MoNi3 (space group Pm-3n) by GAM -> average volume per atom 12 Å3/atom [expt.: MoNi3 (Pmmn): volume = 11.90 Å³/atom (diffraction)]
K2CdSnCl6 (space group R3) by hybrid DFT (HSE06) -> average volume per atom 30 Å3/atom
orthorhombic InSbTe$_3$ (space group #36) by HSE06+D3 -> average volume per atom 32 Å3/atom
BiSb2Te4 (space group R-3m) by r2SCAN+rVV10 -> average volume per atom 33 Å3/atom
orthorhombic Al$_5$Hf$_3$ (space group #47) by DFT-PBEsol -> average volume per atom 18 Å3/atom
rhombohedral Br$_6$In$_2$KSc (space group #146), R3-type order, 70% pairs of dissimilar atoms by hybrid DFT (HSE06) -> average volume per atom 37 Å3/atom
tetragonal As$_7$In$_8$Sb (space group #115), +2.4% (001) biaxial strain by SevenNet-0 (machine-learned potential) -> average volume per atom 31 Å3/atom
rhombohedral Ge$_3$Sn$_2$Te$_5$ (space group #166) by DFT-PBEsol -> average volume per atom 28 Å3/atom
tetragonal CoLaSn (space group #129) by DFT (LDA) -> average volume per atom 22 Å3/atom
ilmenite nickel titanate by DFT-PBEsol -> average volume per atom 10 Å3/atom [expt.: volume = 10.11 Å³/atom (diffraction)]
rhombohedral AsS$_2$ (space group #166) by rVV10 -> average volume per atom 21 Å3/atom
CaIn2Se4 (space group P-42m) by hybrid DFT (HSE06) -> average volume per atom 33 Å3/atom